DFT results

rVV10 predicts that GeScGaS4 (R3m) has an E_form of -1.04 eV/atom. DFT-PBEsol gives Ga2InP2As (Imm2) an E_form of -0.29 eV/atom. DFT-PBE predicts that SnCuAu (I4/mmm) has an E_form of -0.11 eV/atom. DFT-PBE predicts that TaZrHfN3 (P3m1) (remark: doubtful: it includes the strain energy of another functional's geometry) has an E_form of -1.44 eV/atom. MACE-MPA-0 (machine-learned potential) gives YGd2O2 (I4/mmm) an E_form of -2.24 eV/atom. TPSS gives AlLiO2 (I4_1/amd) an E_form of -2.80 eV/atom. In experiments on AlLiO2 (P41212), the formation enthalpy is -3.08 eV/atom (298 K, Kubaschewski's thermochemical tables). DFT (r2SCAN) gives Co3ZrP2 (P6/mmm) (remark: doubtful: it includes the strain energy of another functional's geometry) an E_form of -0.67 eV/atom. DFT-PBE predicts that ScSi2TaO8 (I-4m2) (remark: doubtful: it includes the strain energy of another functional's geometry) has an E_form of -2.86 eV/atom. RPBE predicts that VZrC2 (C2/m) (remark: doubtful: it includes the strain energy of another functional's geometry) has an E_form of -0.58 eV/atom. rSCAN gives Mg2TlGa (F-43m) an E_form of 0.10 eV/atom. DFT-PBEsol predicts that CoCu3 (Imm2) has an E_form of 0.14 eV/atom. PBE+D3(BJ) predicts that ReMoS2Se2 (P-6m2) has an E_form of -0.52 eV/atom. PET-OMAD-S (machine-learned potential) gives CuK2Sb (Cmcm) an E_form of -0.28 eV/atom. DFT (LDA) predicts that Al2LuLaO6 (R32) has an E_form of -3.76 eV/atom. DFT-PBE gives ordered Sn0.5Si0.5O2 (Fmmm) (remark: doubtful: it includes the strain energy of another functional's geometry) an E_form of -1.97 eV/atom. PBE+D3(BJ) gives AlY2Pd3I2 (I-4m2) an E_form of -0.92 eV/atom. revPBE predicts that Na6SbBi (P-6m2) (remark: doubtful: it includes the strain energy of another functional's geometry) has an E_form of -0.40 eV/atom. DFT-PBE predicts that As2SiO5 (Cmc2_1) has an E_form of -1.70 eV/atom. SevenNet-l3i5 (machine-learned potential) predicts that LiSr3NbO6 (R-3c) has an E_form of -2.72 eV/atom. PBEsol+D3(BJ) gives SiO2 (Ama2) an E_form of -2.88 eV/atom. In the lab, SiO2 (alpha, P3121) shows a formation enthalpy of -910.94 kJ/mol (298 K). PET-OMat-S+D3(BJ) (machine-learned potential) predicts that SnCl4 (C2/c) has an E_form of -1.22 eV/atom. DFT-PBE predicts that GeSiCSn (R3m) (remark: doubtful: it includes the strain energy of another functional's geometry) has an E_form of 0.39 eV/atom. DFT (LDA) gives Zn3Mn (P6_3/mmc) an E_form of 0.00 eV/atom. DFT (r2SCAN) gives Bi4Li12SO11 (Amm2) (remark: doubtful: it includes the strain energy of another functional's geometry) an E_form of -1.54 eV/atom.